DFT (PBEsol) run on Ca3WO6 (#225), external pressure of 3 GPa (remark: doubtful) finished: hole effective mass (harmonic mean over directions) = 1.462 m0
PET-OMAD-S (machine-learned potential) run on rocksalt ScN (#225) finished: mean atomic volume = 11 A^3/atom [measured: volume 11.46 Å³/atom (diffraction)]
r2SCAN meta-GGA run on Fe2In3 (#164) finished: density of states within about 0.2 eV of the Fermi energy = 0.334 states/eV per atom, spin polarization near EF = -34.13 %, largest local magnetic moment (spin contribution) = 2.718 μ_B
DFT (PBEsol) run on Ti8NiHg3 (#123) finished: E_form = -0.2 eV per atom